First-principles data

Task: estimate the CHGNet 0.3.0 (machine-learned potential) result for Hf4CN3 (No. 12) ((001) plane strained biaxially by -3%).
Answer: volume 12 Å³ per atom

Task: estimate the PET-OMAD-S (machine-learned potential) result for PtPd2Ni3Si3 (No. 38) ((010) plane strained biaxially by -0.8%).
Answer: volume 12 Å³ per atom

Task: estimate the PBE result for Ru2Co2CuAl3 (P2/m).
Answer: volume 13 Å³ per atom

Task: estimate the rev-vdW-DF2 result for HfSiP2I2 (No. 6) (P = 0.5 GPa).
Answer: volume 27 Å³ per atom

Task: estimate the PBE result for Mo3Nb3Al2C4 (No. 164).
Answer: volume 13 Å³ per atom

Q: What does PET-MAD-S 1.6 (machine-learned potential) give for Ag2TaNbO6 (No. 146) ((0001) plane strained biaxially by +1.5%)?
A: The volume is 12 Å³ per atom.

Q: What does PBEsol give for Mg7ZnO8 (No. 10)?
A: The volume is 9 Å³ per atom.

Task: estimate the PBE+D3(BJ) result for As2Sb2SeTe5 (No. 8).
Answer: volume 28 Å³ per atom

Q: What does PET-MAD-S 1.6 (machine-learned potential) give for HfZr3O8 (No. 25)?
A: The volume is 11 Å³ per atom.

Q: What does MACE-MPA-0 (machine-learned potential) give for La2GaAlO6 (No. 148)?
A: The volume is 12 Å³ per atom.

Q: What does GFN1-xTB (tight binding) give for Ga3AlO6 (No. 8) (uniaxial strain ε = +0.8% along [010])?
A: The volume is 11 Å³ per atom.

Q: What does PET-OMat-S (machine-learned potential) give for Mg3Li2Au (No. 164)?
A: The volume is 18 Å³ per atom.

Task: estimate the SevenNet-l3i5 (machine-learned potential) result for Ag4As4Se7S (No. 160).
Answer: volume 22 Å³ per atom

Task: estimate the PBEsol result for Ag2BiSbS4 (No. 12).
Answer: volume 21 Å³ per atom

Q: What does rSCAN give for Al2PAs (No. 160)?
A: The volume is 22 Å³ per atom.

Q: What does LDA give for BaPd2CSe (P4mm) (+1% biaxial strain in the (100) plane)?
A: The volume is 19 Å³ per atom.

Q: What does MS2 give for cesium cadmium triiodide (No. 221)?
A: The volume is 42 Å³ per atom.

Task: estimate the PBEsol result for AuSbSSe (No. 38) (P = 1 GPa).
Answer: volume 21 Å³ per atom

Task: estimate the PBE result for Ca2TiSnO6 (No. 25).
Answer: volume 13 Å³ per atom

Task: estimate the PET-OMat-S (machine-learned potential) result for zircon-type ScPO4 (I41/amd) (+1% biaxial strain in the (001) plane).
Answer: volume 11 Å³ per atom
Experiment gives unstrained ScPO4 (I41/amd) a volume of 10.43 Å³/atom (diffraction).

Q: What does SevenNet-l3i5 (machine-learned potential) give for AuCrO2 (No. 166) (remark: not the ground state)?
A: The volume is 13 Å³ per atom.

Q: What does PBEsol give for BST50 (No. 160)?
A: The volume is 12 Å³ per atom.

Q: What does MACE-MPA-0 (machine-learned potential) give for Hf2ZrTiO8 (P-42m)?
A: The volume is 11 Å³ per atom.

Q: What does GFN1-xTB (tight binding) give for W6HgSiSe6 (No. 174)?
A: The volume is 20 Å³ per atom.

Q: What does LDA give for Cd7ZnS8 (No. 156) ((11-20) plane strained biaxially by +0.8%)?
A: The volume is 24 Å³ per atom.

Task: estimate the PBE result for MgSnN2 (P3m1).
Answer: volume 14 Å³ per atom

Q: What does PBEsol give for GeSi3C4 (No. 6)?
A: The volume is 15 Å³ per atom.

Task: estimate the PBEsol result for Ag3Zn (No. 166).
Answer: volume 16 Å³ per atom

Q: What does MACE-MPA-0 (machine-learned potential) give for MnPt6Si (No. 123) (remark: not the ground state)?
A: The volume is 15 Å³ per atom.

Q: What does PET-OMat-S (machine-learned potential) give for Fe3Co2 (No. 12) ((010) plane strained biaxially by +2%)?
A: The volume is 12 Å³ per atom.

Task: estimate the MACE-MPA-0 (machine-learned potential) result for FeCoB2 (Cc).
Answer: volume 8 Å³ per atom

Task: estimate the PET-OMat-S (machine-learned potential) result for Hg4As2S (P4/mmm).
Answer: volume 26 Å³ per atom